Simulation summary

Compound, Symmetry, System, Theory, Result, measured
MgSiO3, P-1, (011) surface, r2SCAN meta-GGA, ionization potential (IP) 7.08 eV, -
CaEr2S4 (calcium erbium sulfide), Pnma, -, r2SCAN meta-GGA, average volume per atom 23.1 Å^3/atom, -
PtHg2, P4/mmm, -, r2SCAN meta-GGA, ΔH_f -0.11 eV per atom, "formation enthalpy -5.5 kcal/mol, or -0.0795 eV/atom"
TlCuZn14S16, P3m1, -, r²SCANh, average volume per atom 19.9 Å^3/atom, -
PtGa, P6_3/mmc, (10-10) surface, r2SCAN meta-GGA, surface energy γ 1.07 J/m2, -
SrCa2N2, C2/m, (20-1) surface, r2SCAN meta-GGA, surface energy γ 0.56 J/m2, -
Lu4Sc11O21, P-1, -, GGA-PBEsol, net magnetization 0.00 μB/atom, -
VBe2C2, P-3m1, -, r2SCAN meta-GGA, highest magnetic moment on any atom 0.50 μ_B; μ_0M 0.00 T; magnitude of the spin polarisation P at the Fermi energy 0.00 %; energy by which FM order is favored over the best competing order -6.5 meV per magnetic atom, -
Ca9CdO10, Cmmm, -, r2SCAN meta-GGA, E_ST(h⁺) 0.14 eV; hole polaron level above the VBM 0.93 eV, -
LaAl(CN2)3, R3c, -, r2SCAN meta-GGA, modulus of rigidity (G) 23 GPa; Young's modulus 61 GPa, -
ScGaB, P-6m2, -, r2SCAN meta-GGA, net magnetization 0.00 μB/atom, -
CaCdO2, Fd-3m, -, an optimally tuned hybrid with spin-orbit coupling, calculated bandgap energy 3.96 eV, "Cd0.5Ca0.5O (alloy, Fm-3m): optical gap 2.83 eV"